Computed values

GFN1-xTB (tight binding) gives ordered Ga0.75Al0.25N [No. 215] (+1% uniaxial strain along [111], other dimensions held) an elastic strain energy of 0.749 meV per atom and a uniaxial stress (tension positive) of 1.849 GPa.
PBE gives 2H delafossite CuAlO2 a relative energy E_rel (reference: R3m structure) of -428.4 meV per atom.
PBEsol predicts that Hf2Si3CGe4 [No. 160] (remark: doubtful) has a DOS within ~0.2 eV of E_F of 0.452 states/eV per atom.
mBJ gives grattarolaite (Fe3PO7) (remark: not the ground state) a net magnetization of 1.36 μB per atom.
PBE gives Y2PTe2Se [P-3m1] an enthalpy of formation of -0.75 eV atom⁻¹.
r²SCAN predicts that ordered YSc0.5Ga0.5N2 [No. 8] (on the lattice of Y2ScInN4) has a mean NN distance of 2.170 Å and a Ga-site bond length averaged over the 6 nearest neighbours of 2.393 Å.
PET-OMat-S (machine-learned potential) gives Mg2PCl [No. 187] (remark: without LO-TO splitting) a highest Γ-point phonon frequency of 322 cm^-1.
HSE06@PBE predicts that ordered NaBiS1.5Se0.5 [No. 44] (-3.6% uniaxial strain along [010]) has a theoretical band gap of 0.86 eV.
Measurements on unstrained WSe2 (P63/mmc) find a volume of 20.26 Å³/atom (diffraction). rev-vdW-DF2 gives 2H-WSe2 [P63/mmc] (-0.75% biaxial strain in the (0001) plane) an average volume per atom of 20.7 A^3/atom.
PBEsol predicts that Y4InN5 [No. 71] has a theoretical direct gap E_g,dir of 0.786 eV.
PBE gives LiCr2InF8 [No. 97] (spins alternating (101) planes) an average volume per atom of 12.2 A^3/atom.
PBEsol predicts that wurtzite ZnO [P63mc] (+0.75% uniaxial strain along [11-20]) has an elastic strain energy of 0.209 meV per atom and a uniaxial stress (tension positive) of 0.861 GPa.
rev-vdW-DF2 gives Si3C5 [Cm] an electron effective mass of 0.30 mₑ.
PBE gives NaGdO2 [No. 141] (+1% biaxial strain in the (001) plane) (remark: without LO-TO splitting) a highest Γ-point phonon frequency of 396 cm^-1.
Experiment gives AuCd (Pm-3m) a volume of 18.30 Å³/atom (diffraction). SevenNet-l3i5 (machine-learned potential) predicts that B2 AuCd [No. 221] has an average volume per atom of 19.6 A^3/atom.
PBEsol gives Al4P2AsSb [Pmm2] (+3% uniaxial strain along [001], other dimensions held) (remark: without LO-TO splitting) a highest Γ-point phonon frequency of 383 cm^-1.
EAM (force field) gives CoNi5Al6 [No. 10] (-1.6% biaxial strain in the (001) plane) an average volume per atom of 11.2 A^3/atom.
PBEsol predicts that RuFe2Ni [P4/mmm] has a net magnetization of 1.28 μB per atom.
PBEsol predicts that Ce2CdHgO6 [R32] (+3.6% biaxial strain in the (11-20) plane) has an average volume per atom of 15.5 A^3/atom.
PBE predicts that Al2PAs [R3m] has a hole effective mass (harmonic mean over directions) of 0.277 mₑ.
PW91 gives Ni3Zn3GaBi [No. 38] a DOS within ~0.2 eV of E_F of 0.473 states/eV per atom.
PBE predicts that In2NiSn [P3m1] (at 8 GPa) has an a-axis lattice constant of 3.233 Å, a lattice parameter c of 8.891 Å, a density of 8.398 g/cm³, a mean NN distance of 2.743 Å, a smallest first-neighbour distance of indium of 2.621 Å and a maximum first-shell In–neighbour separation r_max of 3.265 Å.
AM05 predicts that Y2HfNbO7 [No. 8] (remark: doubtful: it includes the strain energy of another functional's geometry) has an enthalpy of formation of -3.33 eV atom⁻¹.
SevenNet-0 (machine-learned potential) predicts that InGa3P4 [R3m] has an enthalpy of formation of -0.35 eV atom⁻¹.
rev-vdW-DF2 predicts that Pb2CGe [No. 156] has an enthalpy of formation of 0.96 eV atom⁻¹.
Measurements on unstrained ScBO3 (R-3c) find a volume of 9.93 Å³/atom (diffraction). CHGNet 0.3.0 (machine-learned potential) predicts that calcite-type ScBO3 [No. 167] (-2% biaxial strain in the (11-20) plane) has an average volume per atom of 10.1 A^3/atom.
LDA gives ScZn4 [I4/mmm] (remark: without LO-TO splitting) a highest Γ-point phonon frequency of 323 cm^-1.
r²SCAN gives TaW3Mo2N6 [No. 156] (-1.6% biaxial strain in the (0001) plane) an average volume per atom of 10.1 A^3/atom.
PBE gives Nb2O5 [No. 65] (+1.6% uniaxial strain along [100]) a uniaxial stress (tension positive) of 3.466 GPa.
Measurements on GaP0.5As0.5 (alloy, F-43m) find a smallest direct gap of 2.04 eV (polycrystal, 1e+17 carriers per cm³, 300 K, electroreflectance). GW (G0W0@LDA) predicts that CuAu-ordered GaP0.5As0.5 has a theoretical direct gap E_g,dir of 1.605 eV.
PET-OMAD-S (machine-learned potential) gives ScAl2BSb4 [P3m1] an average volume per atom of 26.9 A^3/atom.
MACE-MPA-0 (machine-learned potential) predicts that SnSiC2 [P3m1] (remark: without LO-TO splitting) has a highest Γ-point phonon frequency of 935 cm^-1.